Simulation summary

| crystal | space group | system | observed | theory | remark | cell volume per atom [Å3/atom] |
|---|---|---|---|---|---|---|
| Cd2MgTe4Zn | R3m | - | - | DFT-r2SCAN | - | 33 |
| MoRe2S4Se2 | P-6m2 | - | - | HSE06+D3(BJ) | doubtful | 18 |
| PbS2Se3Sn4 | Imm2 | - | - | DFT-HSE06 | - | 27 |
| Al4Pt2GaGe | P-6m2 | - | - | DFT-r2SCAN | - | 16 |
| Cl3Si | R-3 | at a pressure of 4 GPa | - | rVV10 | - | 23 |
| Pb3ZnSe4 | Amm2 | - | - | WC | - | 27 |
| Cu2SSe3SiZn | Cm | - | - | r2SCAN+D3(BJ) | - | 20 |
| S2Se2Sn5Te | R3m | (10-10) biaxial strain, ε = +2.4% | - | PET-OMat-S (machine-learned potential) | - | 28 |
| K2Mg2AsSb | P4mm | - | - | N12 | - | 29 |
| CoPd7 | Fm-3m | - | - | DFT (LDA) | - | 14 |
| rock-salt InN | - | - | InN (P63mc): volume = 15.39 Å³/atom (diffraction) | PET-OMAD-S (machine-learned potential) | - | 13 |
| RuPb2 | I4/mcm | at 3 GPa | - | PET-MAD-S 1.6 (machine-learned potential) | - | 21 |
| InNbTi2 | Cmmm | - | - | DFT-HSE06 | - | 18 |
| HfSSe | P3m1 | at a pressure of 8 GPa | - | HSE06+D3(BJ) | - | 20 |
| CaInSY2 | P4/mmm | - | - | BLYP+U | - | 29 |
| cubic O2Zn | - | (110) biaxial strain, ε = +1% | - | PBEsol+D3 | - | 10 |